Calculated properties

DFT (PBEsol) run on polar orthorhombic (Pca21) ZrO2 with Ge on 6.25% of the cation sites, with the dopants filling adjacent cation planes in turn, normal to the polar phase's b axis, stress-free, Zr30Ge2O64 cell (remark: not checked against measurements) finished: unit-cell edge length a = 5.270 Å, b = 5.041 Å, lattice constant c = 5.063 Å
DFT (LDA) run on perovskite CaZrO3, (111) film at +2% biaxial strain, space group P21/c, pseudocubic axes a ≤ b ≤ c (remark: not checked against measurements) finished: unit-cell edge length a = 3.967 Å, lattice constant b = 3.967 Å, lattice parameter c = 4.001 Å, unit-cell volume per formula unit (V/Z) = 62.88 Å^3, average cation–anion–cation bond angle between linked octahedra = 144.5 degrees, maximum deviation of the cell angles from 90° = 2.0 degrees
DFT (LDA) run on perovskite CdSnO3, stress-free, space group Pnma, pseudocubic axes a ≤ b ≤ c (remark: this method missed its lab check) finished: unit-cell edge length a = 3.877 Å, lattice constant b = 3.877 Å, lattice parameter c = 3.919 Å, unit-cell volume per formula unit (V/Z) = 58.88 Å^3
DFT (LDA) run on polar orthorhombic (Pca21) ZrO2 with In on 6.25% of the cation sites and Nb on 6.25% of the cation sites, stress-free, one quasi-random Zr28In2Nb2O64 cell (remark: not checked against measurements) finished: unit-cell edge length a = 5.213 Å, b = 5.008 Å, lattice constant c = 5.030 Å
DFT (PBEsol) run on wurtzite-structure AlN with 41.7% of its cation sites occupied by Y, fully relaxed, single Al28Y20N48 SQS (remark: not checked against measurements) finished: unit-cell edge length a = 3.417 Å, lattice constant c = 5.181 Å
DFT (r2SCAN) run on layered hexagonal GaN doped with 8.33 cat% Gd, held flat, epitaxial constraint: wurtzite-phase (0001), biaxial strain -1%, single quasirandom configuration, Ga44Gd4N48 (remark: not checked against measurements) finished: unit-cell edge length a = 3.210 Å, lattice constant c = 5.477 Å
DFT (r2SCAN) run on HfNi2Si2 (I4/mmm, no. 139) finished: lattice parameter along the a axis = 3.723 Å, lattice parameter c = 9.627 Å
r²SCAN+rVV10 run on zinc-blende-type ZnO alloyed with Ca at a cation fraction of 50%, fully relaxed, single Zn24Ca24O48 SQS (remark: not checked against measurements) finished: unit-cell edge length a = 4.841 Å
DFT (r2SCAN) run on polar orthorhombic (Pca2_1) HfO2, Ca on 3.12% of cation sites, compensating O vacancies on 1.56% of O sites, uncompensated O vacancies on 1.56% of O sites, fully relaxed, single Hf31CaO62 SQS (remark: not checked against measurements) finished: unit-cell edge length a = 5.246 Å, b = 5.030 Å, lattice constant c = 5.072 Å
RPBE run on CsCl-type YAu finished: lattice parameter along the a axis = 3.640 Å; vs experiment: a = 3.559 Å (diffraction)
DFT (LDA) run on polar o-phase of Hf0.5Zr0.5O2 (Pca2₁), (111) growth plane, +1% biaxial strain, disorder represented by a single quasi-random Hf16Zr16O64 supercell (remark: not checked against measurements) finished: unit-cell edge length a = 5.220 Å, b = 5.018 Å, lattice constant c = 5.030 Å
DFT (r2SCAN) run on Hf2PbC (P63/mmc) finished: lattice parameter along the a axis = 3.3694 Å, lattice parameter c = 14.5984 Å; vs experiment: a = 3.358 Å (powder)
DFT (LDA) run on polar Pca2₁ HfO2 containing Gd on 6.25% of cation sites together with compensating O-site vacancies on 1.56% of O sites, (111) growth plane, -3% biaxial strain, disorder represented by a single quasi-random Hf30Gd2O63 supercell (remark: not checked against measurements) finished: unit-cell edge length a = 5.128 Å, b = 4.947 Å, lattice constant c = 4.998 Å
DFT (LDA) run on wurtzite AlN with Mg on 12.5% of the cation sites and Hf on 12.5% of the cation sites, with the dopants confined to every second basal plane, stress-free, Al36Mg6Hf6N48 cell (remark: not checked against measurements) finished: unit-cell edge length a = 3.176 Å, lattice constant c = 5.019 Å
DFT (r2SCAN) run on half-Heusler LiInSn finished: lattice parameter along the a axis = 6.713 Å; vs experiment: a = 6.676 Å (powder, diffraction)
DFT (LDA) run on anatase polymorph of TiO2, (001) film clamped to the lattice of LaNiO3, space group I41/amd, the ideal anatase cell's axes a ≤ b (remark: not checked against measurements) finished: unit-cell edge length a = 3.759 Å, lattice constant b = 3.759 Å, lattice parameter c = 9.397 Å, unit-cell volume per formula unit (V/Z) = 33.19 Å^3
RPBE run on L12 ZrRh3 finished: lattice parameter along the a axis = 3.9808 Å; vs experiment: a = 3.92 Å (diffraction)
DFT (r2SCAN) run on pyrite-type AuSb2 finished: lattice parameter along the a axis = 6.736 Å; vs experiment: a = 6.66 Å (cP12)
DFT (r2SCAN) run on CsCl-type ScAg finished: lattice parameter along the a axis = 3.416 Å; vs experiment: a = 3.412 Å (experimental lattice constant quoted from earlier work)
r²SCAN+rVV10 run on Ruddlesden-Popper Sr2TiO4, (001) film clamped to the lattice of LaNiO3, space group I4/mmm, the ideal Ruddlesden-Popper cell's axes a ≤ b (remark: not checked against measurements) finished: unit-cell edge length a = 3.806 Å, lattice constant b = 3.806 Å, lattice parameter c = 12.710 Å, unit-cell volume per formula unit (V/Z) = 92.04 Å^3, average cation–anion–cation bond angle between linked octahedra = 180.0 degrees
DFT (r2SCAN) run on wurtzite AlN with Mg on 6.25% of the cation sites and W on 2.08% of the cation sites, stress-free, one quasi-random Al44Mg3WN48 cell (remark: not checked against measurements) finished: unit-cell edge length a = 3.133 Å, lattice constant c = 4.993 Å
DFT (LDA) run on anatase TiO2:In,F (2 In replacing Ti, 2 F replacing O, 8-formula-unit cell), lowest-energy config. found, stress = 0, SG P-421m, ideal anatase axes, a ≤ b (remark: not checked against measurements) finished: unit-cell edge length a = 3.773 Å, lattice constant b = 3.773 Å, lattice parameter c = 10.148 Å, unit-cell volume per formula unit (V/Z) = 36.12 Å^3
DFT (LDA) run on rutile TiO2 with 2 Al for Ti and 1 O vacancy in 8 formula units, lowest arrangement found, (001) film at 0% biaxial strain, space group Cm, the ideal rutile cell's axes a ≤ b (remark: not checked against measurements) finished: unit-cell edge length a = 4.504 Å, lattice constant b = 4.504 Å, lattice parameter c = 2.927 Å, unit-cell volume per formula unit (V/Z) = 29.68 Å^3, maximum deviation of the cell angles from 90° = 1.7 degrees
DFT (r2SCAN) run on polar orthorhombic (Pca21) HfO2 with Al on 18.8% of the cation sites and compensating vacancies on 4.69% of the O sites, stress-free, one quasi-random Hf26Al6O61 cell (remark: not checked against measurements; the polar phase is strongly distorted) finished: unit-cell edge length a = 5.239 Å, b = 4.961 Å, lattice constant c = 5.037 Å
hybrid DFT (HSE06) run on wurtzite-structure Ga0.75Sc0.25N with 12.5% of its cation sites occupied by Gd, fully relaxed, single Ga30Sc12Gd6N48 SQS (remark: not checked against measurements) finished: unit-cell edge length a = 3.371 Å, lattice constant c = 5.225 Å
DFT (LDA) run on polar orthorhombic (Pca21) HfO2 with Ce on 6.25% of the cation sites, (001) growth plane, +1% biaxial strain, disorder represented by a single quasi-random Hf30Ce2O64 supercell (remark: not checked against measurements) finished: unit-cell edge length a = 5.252 Å, b = 5.056 Å, lattice constant c = 4.992 Å
DFT (PBEsol) run on Tl (Fm-3m, no. 225) (remark: the lattice has imaginary phonons at 295 K in one or more functionals) finished: lattice parameter along the a axis = 4.839 Å
DFT (LDA) run on wurtzite AlN with In on 8.33% of the cation sites, stress-free, one quasi-random Al44In4N48 cell (remark: not checked against measurements) finished: unit-cell edge length a = 3.121 Å, lattice constant c = 5.008 Å
DFT (LDA) run on anatase polymorph of TiO2 doped substitutionally with 2 Al (for Ti) and interstitially with 2 H per 8 formula units, lowest-energy config. found, stress σ = 0, s.g. P21, ideal anatase axes a ≤ b (remark: not checked against measurements) finished: unit-cell edge length a = 3.675 Å, lattice constant b = 3.675 Å, lattice parameter c = 9.560 Å, unit-cell volume per formula unit (V/Z) = 32.28 Å^3, maximum deviation of the cell angles from 90° = 0.2 degrees
DFT (PBEsol) run on layered hexagonal AlN doped with 16.7 cat% Sc, held flat, epitaxial constraint: wurtzite-phase (0001), biaxial strain -3%, single quasirandom configuration, Al40Sc8N48 (remark: not checked against measurements) finished: unit-cell edge length a = 3.092 Å, lattice constant c = 4.595 Å
r²SCAN+rVV10 run on Zr-doped SrTiO3 perovskite (1 Zr replacing Ti per 4 f.u.), coherent (111) film in the P1 phase at -2% in-plane strain, pseudocubic frame with a ≤ b ≤ c (remark: not checked against measurements; for one orientation of the dopants) finished: unit-cell edge length a = 3.901 Å, lattice constant b = 3.911 Å, lattice parameter c = 3.945 Å, unit-cell volume per formula unit (V/Z) = 60.14 Å^3, average cation–anion–cation bond angle between linked octahedra = 166.5 degrees, maximum deviation of the cell angles from 90° = 1.6 degrees
DFT (PBEsol) run on anatase polymorph of TiO2 doped substitutionally with 1 In (for Ti) and interstitially with 1 Li per 8 formula units, most stable configuration found, fully relaxed cell, Cm symmetry, parent anatase axes a ≤ b (remark: not checked against measurements) finished: unit-cell edge length a = 3.817 Å, lattice constant b = 3.846 Å, lattice parameter c = 9.705 Å, unit-cell volume per formula unit (V/Z) = 35.61 Å^3, maximum deviation of the cell angles from 90° = 0.2 degrees